First-principles data

Calculations on Zn$_{2}$Hg$_{3}$BeS$_{6}$ [Cm] with SevenNet-0+D3(BJ) (machine-learned potential) yield a bulk modulus of 64 GPa.
With SevenNet-0 (machine-learned potential), we obtain for Ga2AlInO6 [R3] a bulk modulus of 185 GPa.
Calculations on Ti3NiO6 [R3] with DFT (PBE) yield a bulk modulus of 191 GPa.
With DFT (PBEsol), we obtain for Ga$_{2}$InAlP$_{3}$As [Pm] a bulk modulus of 76 GPa.
Calculations on Sn$_{2}$SiGeO$_{8}$ [Pm] with MACE-MPA-0 (machine-learned potential) yield a bulk modulus of 202 GPa.
With SevenNet-0 (machine-learned potential), we obtain for monoclinic MgCuZn<sub>2</sub>O<sub>4</sub> [Pm] a bulk modulus of 124 GPa.
Calculations on Ge3Si3N8 [Cc] with DFT (PBE) yield a bulk modulus of 188 GPa.
With PET-MAD-S 1.6 (machine-learned potential), we obtain for Al$_{6}$GaInP$_{6}$As$_{2}$ [Cm] a bulk modulus of 74 GPa.
Calculations on Ga$_{3}$InP$_{2}$Sb$_{2}$ [Fmm2] with SevenNet-l3i5 (machine-learned potential) yield a bulk modulus of 54 GPa.
Calculations on Ga$_{3}$Al$_{3}$AsP$_{5}$ [Cm] with PET-MAD-S 1.6 (machine-learned potential) yield a bulk modulus of 77 GPa.
With r2SCAN+D3(BJ), we obtain for ilmenite sodium niobium oxide a bulk modulus of 92 GPa. Experiment gives NaNbO3 (Pbcm) a bulk modulus of 157.5 GPa (298 K).
Calculations on Ta$_{3}$Se$_{3}$S [Cm] with MACE-MPA-0 (machine-learned potential) yield a bulk modulus of 108 GPa.
Calculations on Ge3Si11 [Imm2] with GFN1-xTB (tight binding) yield a bulk modulus of 82 GPa.
With DFT (PBEsol), we obtain for δ-hafnium mononitride a bulk modulus of 294 GPa. Experiment gives it a bulk modulus of 260 GPa.
Calculations on Pd$_{4}$CaBaAs$_{4}$ [I4/mmm] with MACE-MPA-0 (machine-learned potential) yield a bulk modulus of 49 GPa.
With PET-OMAD-S (machine-learned potential), we obtain for ordered Sc$_{0.5}$In$_{0.5}$N [P4/mmm] a bulk modulus of 182 GPa.
Calculations on ZrHfCN [P4/mmm] with PET-OMat-S (machine-learned potential) yield a bulk modulus of 238 GPa.
Calculations on AlCsS$_{2}$ [C2/c] with DFT (r2SCAN) yield a bulk modulus of 17 GPa.
With DFT (PBE), we obtain for cubic Ag2O [Pn-3m] a bulk modulus of 70 GPa.
With PET-OMAD-S (machine-learned potential), we obtain for GeSi5 [C2/m] a bulk modulus of 84 GPa.
With SevenNet-l3i5 (machine-learned potential), we obtain for ScYLa$_{2}$Be$_{4}$O$_{10}$ [P1] a bulk modulus of 84 GPa.
With DFT (PBE), we obtain for Al$_{3}$MgB$_{8}$ [P6/mmm] a bulk modulus of 177 GPa.
Calculations on InAlSc$_{8}$N$_{10}$ [P2/m] with PET-OMAD-S (machine-learned potential) yield a bulk modulus of 196 GPa.
Calculations on diamond cubic Si [Fd-3m] with AM05 yield a bulk modulus of 93 GPa. As measured, Si (Fd-3m) has a bulk modulus of 99 GPa (experimental reference value).